DFT results

r²SCAN run on ZnCd₄Mg₂S₇ (R-3m) finished: average volume per atom = 18.9 Å3/atom
GGA-PBE run on Be (P6₃/mmc) finished: average volume per atom = 8.0 Å3/atom; vs experimental value: volume = 8.11 Å³/atom (diffraction)
r²SCAN+D3(BJ) run on MoWS₂Se₂ (P3m1), -3% biaxial strain in the (0001) plane finished: average volume per atom = 18.2 Å3/atom
GGA-PBEsol run on Zn₂MgSe₃ (P3m1) finished: average volume per atom = 23.6 Å3/atom
MACE-MPA-0 (machine-learned potential) run on V₂Nb₃Ta₃N₈ (P3m1) finished: average volume per atom = 10.5 Å3/atom
GGA-PBE run on Al₃GaTi₄ (Pmmm), +1.5% biaxial strain in the (010) plane finished: average volume per atom = 16.4 Å3/atom
RPBE run on TaYO₄ (P-4m2), at 9 GPa finished: average volume per atom = 11.3 Å3/atom; vs experimental value: TaYO4 (P2/c) at ambient pressure: volume = 12.25 Å³/atom (diffraction)
PBE+U run on K5TlV2O7 (Pc) finished: average volume per atom = 19.7 Å3/atom
PET-OMat-S (machine-learned potential) run on NbTaNa₂O₆ (P4/mmm) finished: average volume per atom = 12.7 Å3/atom
MACE-MPA-0 (machine-learned potential) run on L10 NiPt finished: average volume per atom = 13.4 Å3/atom
LDA run on WKCsF₆ (P4/nmm) finished: average volume per atom = 16.4 Å3/atom
WC run on Au₂O (Pn-3m) finished: average volume per atom = 17.2 Å3/atom
SevenNet-l3i5 (machine-learned potential) run on WGeSi (Cm), -4.5% uniaxial strain along [010] finished: average volume per atom = 14.4 Å3/atom
GGA-PBE run on CdSnO₂ (Cm), Cm order with 33% unlike pairs finished: average volume per atom = 19.6 Å3/atom
RPBE run on Hg₄Cd₄S₇Se (Pm), -0.5% biaxial strain in the (001) plane finished: average volume per atom = 27.3 Å3/atom
GFN1-xTB (tight binding) run on PtZrSe₄ (P-3m1), -0.8% biaxial strain in the (0001) plane (remark: doubtful: it relaxed to a cell whose proportions differ from the given one's by over 8%) finished: average volume per atom = 21.0 Å3/atom
GFN1-xTB (tight binding) run on W₂S₃Se (Cm) finished: average volume per atom = 17.3 Å3/atom
PET-OMat-S (machine-learned potential) run on NiRuMo₆ (Pm-3), -1.5% uniaxial strain along [001] finished: average volume per atom = 14.9 Å3/atom
GGA-PBEsol run on Hg₂GaK (F-43m) (remark: doubtful) finished: average volume per atom = 24.7 Å3/atom
SevenNet-0 (machine-learned potential) run on AlInAsSb (Pm) finished: average volume per atom = 29.6 Å3/atom
GGA-PBEsol run on AlCuCoTi (P4mm) finished: average volume per atom = 12.7 Å3/atom
GFN1-xTB (tight binding) run on Ga₂InSbN₄ (P-42m) finished: average volume per atom = 14.1 Å3/atom
r²SCAN run on ZnCd₅S₃Se₃ (P3m1), +1% biaxial strain in the (0001) plane finished: average volume per atom = 26.4 Å3/atom
GGA-PBEsol run on TaSiC₂ (P3m1), P3m1 order with 38% unlike pairs finished: average volume per atom = 12.2 Å3/atom